Simulation summary

When tetragonal CoCuYGe$_{2}$ in I$\bar{4}$m2 is calculated with r2SCAN, the net magnetic moment μ is 0.31 μB/atom. We ran TASK on monoclinic FeMn$_{3}$B$_{3}$C in Pm (+1.6% biaxial strain in the (001) plane) and found that its net magnetic moment μ is 1.20 μB/atom. We ran r2SCAN on trigonal V$_{2}$MnBaK$_{2}$O$_{8}$ in P$\bar{3}$m1 (-2% biaxial strain in the (11-20) plane) and found that its net magnetic moment μ is 0.36 μB/atom. When MnFe5Cd4 in P4/mmm is calculated with HSE12, the net magnetic moment μ is 1.90 μB/atom. We ran vdW-DF2 on monoclinic IrTiHf$_{2}$O$_{8}$ in C2/m (-4.5% biaxial strain in the (001) plane, other dimensions held) and found that its net magnetic moment μ is 0.08 μB/atom. In experiments on EuC2 (I4/mmm), the saturation moment per atom is 2.333 μB (magnetization). We ran r2SCAN on monoclinic europium dicarbide (EuC$_{2}$) in C2/c and found that its net magnetic moment μ is 2.30 μB/atom. We ran HSE06 on C15 Al$_{2}$Pu (remark: not the ground state) and found that its net magnetic moment μ is 1.95 μB/atom. When tetragonal Cu$_{2}$Ag$_{2}$O$_{3}$ in I4$_{1}$/amd is calculated with PBEsol (remark: doubtful), the net magnetic moment μ is 0.07 μB/atom.